Simulation summary

| Compound | Space group | Case | Theory | Remark | Result | lab value |
|---|---|---|---|---|---|---|
| In2B3N3As2 | R3m | - | rVV10 | - | ΔE_f 0.2 eV/atom | - |
| ordered Hf₀.₅Ti₀.₅MoO₄ | P2/m, monoclinic | +0.5% uniaxial strain along [001] | DFT-r2SCAN | - | net magnetization 0.3 Bohr magnetons per atom | - |
| Fe2Co3Pt3 | Fmmm | on the lattice of Fe2Co3Ni3 | DFT-PBEsol | - | near-Fermi-level density of states (DOS, window half-width ≈ 0.2 eV) 1.054 states/eV per atom; largest on-site spin moment 2.413 μ_B | - |
| MoNbLiO₆ | R3, rhombohedral | - | DFT-PBE | without LO-TO splitting | top zone-centre optical mode 920 cm⁻¹ | - |
| NbZrCN | P4/mmm, tetragonal | +1% biaxial strain in the (001) plane | PET-OMat-S (machine-learned potential) | - | strain-induced change in total energy 4.235 meV/atom; mean in-plane stress (negative in compression) 5.599 GPa | - |
| VSSe | - | sheet | DFT-PBE | - | largest on-site spin moment 0.765 μ_B | - |
| Zn₅MgSe₃Te₃ | P3m1, trigonal | +1.12% shear strain between [11-20] and [0001] | vdW-DF-cx | doubtful: the differences between the cells may be largely numerical noise or rounding | harmonic average of the effective mass of holes over crystal directions 0.257 m_0 | - |
| Cu2ZnSnSe4 | I-42m | at 6 GPa | MACE-MPA-0 (machine-learned potential) | - | volume per atom 22 Å^3/atom | Cu2ZnSnSe4 (I-42m) at ambient pressure: volume = 22.93 Å³/atom (diffraction) |
| BiSrSbO₆ | P312, trigonal | at 20 GPa | PET-OMat-S (machine-learned potential) | - | volume per atom 13 Å^3/atom | - |
| MgSiSb₂ | Pna2₁, orthorhombic | - | DFT-PBE | - | volume per atom 31 Å^3/atom | - |
| CoCl3 | P3212 | on the lattice of CrCl3 | PBE0 | - | calculated band gap 3.9 eV | - |
| LiK₅Se₃ | P6̄2m, hexagonal | at 2 GPa | DFT-PBE | - | cell parameter a 8.534 Å; lattice constant c 4.563 Å; calculated density 2.535 g/cm^3; mean nearest-neighbor separation 2.888 Å | - |
| ZrHf2S4Se2 | P3m1 | - | PET-OMat-S+D3(BJ) (machine-learned potential) | - | elastic modulus C44 14.80 GPa; Poisson's ratio (Voigt–Reuss–Hill average) 0.221 | - |
| ordered InTe₀.₂₅Se₀.₆₂₅S₀.₁₂₅ | - | atomically thin sheet, -3% uniaxial strain in its plane, at right angles to a shortest lattice vector | PBE+D3(BJ) | - | ionization potential 5.8 eV | - |
| Ge3Si3N8 | R-3m | - | revPBE | doubtful: it includes the strain energy of another functional's geometry | ΔE_f -0.4 eV/atom | - |
| In3AlAs4 | Cm | - | HSE06@PBE | - | calculated direct band gap 0.839 eV | - |